compound, symmetry, functional, compression modulus [GPa], expt.
Mg₂FeIr₅B₂, P4/mbm, DFT (r2SCAN), 239, -
CoSbSe, Pbca, r2SCAN+rVV10, 117, -
Mg3Hf3Ni15Si7, R3m, DFT (r2SCAN), 171, -
NaCuSe, P63/mmc, DFT (r2SCAN), 44, -
Cs₂RbMg₂Cl₇, I4/mmm, r2SCAN+rVV10, 29, -
Cs2Rb6K6Si4Te3F24, R-3m, DFT (r2SCAN), 18, -
bixbyite Al₂O₃, -, DFT (PBEsol), 222, "Al2O3 (R-3c): bulk modulus 253.5 GPa (295 K, Voigt-Reuss-Hill average of measured elastic constants)"
CsTiTa2S6, P63/mcm, DFT (r2SCAN), 35, -
Cu₂O₃, R3̄c, r2SCAN+U, 204, -
La₆Pd₃ZnSn₂, Amm2, DFT (r2SCAN), 56, -
TlBaMg₂VO₄(PO₄)₂, P3̄, r2SCAN+rVV10, 67, -
Ag₆Ti₂SnS₉, R3, DFT (r2SCAN), 72, -
Sc₃SbS₆, C2/m, r2SCAN+rVV10, 57, -
AcI₃, P6₃/m, DFT (r2SCAN), 22, -
KSc₄O₂N₃, R3̄m, r2SCAN+rVV10, 161, -
Ti3W10C13, P-6, DFT (r2SCAN), 346, -
NaLi₁₀Ca₄NbSi₄S₂₀, C2, r2SCAN+rVV10, 44, -
WRe₂C₂, P6₃/mmc, DFT (r2SCAN), 416, -
NiPtSi2, Pmc21, DFT (r2SCAN), 186, -
Sc2W7, I4/mmm, r2SCAN+rVV10, 172, -
Sr₂₃HgZr₄O₃₂, Amm2, DFT (r2SCAN), 88, -
MgB4, Pnma, r2SCAN+rVV10, 166, -
AlB2-type MgB₂, P6/mmm, DFT (r2SCAN), 153, bulk modulus 151 GPa
Ti₄Os₅Ge, C2/m, DFT (r2SCAN), 269, -
Sn₃Ta₇O₂₀, C2/c, DFT (PBEsol), 123, -
TaRh₆Zn₅, Cmmm, DFT (r2SCAN), 206, -
Nd₄TeSe₅, I4̄, r2SCAN+rVV10, 61, -
SrZr4N5, R-3m, DFT (PBEsol), 219, -
Ta₂WN₅, C2/m, DFT (r2SCAN), 249, -
SrPbS2, I41/amd, r2SCAN+rVV10, 57, -
Hf₄Ge₆SbTe, Amm2, r2SCAN+rVV10, 114, -
Nb₂Mo₂O₁₁, Pmn2₁, DFT (r2SCAN), 132, -